TaRu3O8 in Cmmm by PBE => atomic volume 11.0 Å³ per atom
Ga2InYO6 in R3 by SevenNet-l3i5 (machine-learned potential) => atomic volume 12.0 Å³ per atom
Cd4CuSb3 in P-6m2, 1 GPa by PBEsol => atomic volume 23.7 Å³ per atom
pyrite-type RuS2 in Pa-3 by PET-OMat-S (machine-learned potential) => atomic volume 15.0 Å³ per atom; vs lab value: volume = 14.72 Å³/atom (diffraction)
Fe3Y in R-3m, under biaxial strain of +0.8% in the (0001) plane by PBE => atomic volume 15.3 Å³ per atom
γ-CuTi in P4/nmm by PET-OMAD-S (machine-learned potential) => atomic volume 13.8 Å³ per atom; vs lab value: volume = 14.22 Å³/atom (diffraction)
Ti3WSi4 in Pmm2 by PBEsol => atomic volume 14.5 Å³ per atom
wurtzite GaN, +0.5% [11-20] uniaxial strain by PBEsol => atomic volume 11.4 Å³ per atom; vs lab value: unstrained GaN (P63mc): volume = 11.52 Å³/atom (diffraction)
AgCu3O2 in R-3m, at 16 GPa by MACE-MPA-0+D3(BJ) (machine-learned potential) => atomic volume 12.2 Å³ per atom
pyrargyrite Ag3SbS3 in R3c, under biaxial strain of +1.2% in the (0001) plane by PET-OMat-S+D3(BJ) (machine-learned potential) => atomic volume 21.3 Å³ per atom; vs lab value: unstrained Ag3SbS3 (R3c): volume = 21.91 Å³/atom (diffraction)
SnGeO4 in Cmmm, +0.75% uniaxial strain along [010] by rigid-ion Morse (force field) => atomic volume 10.7 Å³ per atom
WHfCN in P4/mmm by PBE => atomic volume 11.2 Å³ per atom